Computed values

[PBE] InAlNSb (space group P3m1, #156), neutral Sb on the Al site (Sb_Al), 36-atom supercell: density of states within about 0.4 eV of the Fermi energy = 0.259 states/eV per atom
[PBE] VO₂(R), (001) surface, 5.6 Å thick film: net magnetic moment μ = 0.33 μB per atom
[PBEsol] wolframite InTaO4 (space group P2/c), neutral In-on-Ta antisite, 24-atom cell: calculated maximum bandgap in the neighbourhood of the Fermi energy = 3.420 eV, calculated energy of the lowest unoccupied state relative to the highest occupied state = 0.000 eV
[PET-OMAD-S (machine-learned potential)] RhCuAl₄ (space group I422, #97), (100) surface, 9.0 Å thick film: surface energy γ = 1.67 J m-2
[PET-OMat-S+D3(BJ) (machine-learned potential)] Cs₄HfZrBr₁₂ (space group R3̄m, #166): atomic volume = 35.8 Å³/atom
[LDA] GeSiN2O (space group P21): calculated band gap = 3.57 eV
[PBEsol] CuPt-ordered In2PAs (space group R3m), (11-20) surface, 8.5 Å film: surface energy γ = 0.60 J m-2
[r²SCAN] PtCu₂ (space group I4/mmm, #139), neutral Pt monovacancy (V_Pt), Pt-rich case, periodic cell with 27 atoms: E_f = 1.59 eV
[PW91] hexagonal CdS, (112̄0) surface, 4.2 Å thick film: ionisation energy = 6.19 eV; vs lab value: CdS (P63mc): ionisation energy 7.26 eV (photoemission)
[revTPSS] Mg₃ScAg₄ (space group Im3̄m, #229) (remark: doubtful: the average over energy may be far from the value at the Fermi level itself, and can even change the other way): density of states within about 0.4 eV of the Fermi energy = 0.578 states/eV per atom
[PBE] Cd₅S₃SeTe (space group R3m, #160), (112̄0) surface, 8.5 Å thick film: electron affinity = 4.17 eV
[r²SCAN] NiCuSb₂ (space group P3̄m1, #164), (101̄0) surface, 7.0 Å thick film: surface energy γ = 0.71 J m-2
[rev-vdW-DF2] InScS₃ (space group P6₃/mmc, #194), (101̄0) surface, 10.8 Å thick film: calculated direct gap Eg,dir = 0.865 eV
[mBJ] Ga₂Al₂SiO₈ (space group Cm, #8), substitutional N impurity at the O site (N_O) (next to 2 Al and 1 Si), with 6.25% nitrogen: total spin magnetic moment of the cell = 1 μB, maximum atom-resolved spin moment = 0.604 μB
[PBE] Nb2AsP (space group Imm2), (010) surface, 5.2 Å film: mean nearest-neighbour distance = 2.517 Å, z_max − z_min of the slab's atomic positions = 3.419 Å, closest atom–atom distance = 2.461 Å
[AM05] CoNiSi₂ (space group P2₁, #4): density of states within about 0.2 eV of the Fermi energy = 0.403 states/eV per atom
[SevenNet-0+D3(BJ) (machine-learned potential)] KO₃Cl phase II, neutral Cl monovacancy (V_Cl), 45-atom supercell, referenced to the pure elements: E_f = 1.70 eV
[LDA] ReSSe (space group R3m), sheet, 2 layers (remark: doubtful): work function = 4.44 eV
[PBEsol] TlBS₃ (space group P2₁/c, #14), (010) surface, 11.8 Å thick film: ionisation energy = 4.76 eV
[PBEsol] Ge₂Si (space group P3m1, #156), (112̄0) surface, slab thickness 5.9 Å, H-passivated: nucleus-to-nucleus film thickness excluding hydrogen atoms = 3.969 Å, minimum interatomic distance excluding H atoms = 2.389 Å
[PBEsol] marcasite-type RuSb₂ (space group Pnnm, #58): lattice constant a = 5.956 Å, lattice parameter b = 6.662 Å, cell length c = 3.175 Å; vs lab value: a = 5.951, b = 6.674, c = 3.179 Å (X-ray diffraction, on the paper's own axes)
[SevenNet-0 (machine-learned potential)] Pt₂CuAl₆ (space group I4/mmm, #139), (100) surface, 4.2 Å thick film: surface energy γ = 1.14 J m-2
[r²SCAN] La₅Sn₃ (space group P6₃/mcm, #193), neutral La monovacancy (V_La) (15-fold site), 32-atom supercell: density of states within about 0.4 eV of the Fermi energy = 0.890 states/eV per atom
[PBE+D3(BJ)] In₃GaSe₄ (space group Cm, #8), nanosheet, 1L nanosheet: calculated direct gap Eg,dir = 1.688 eV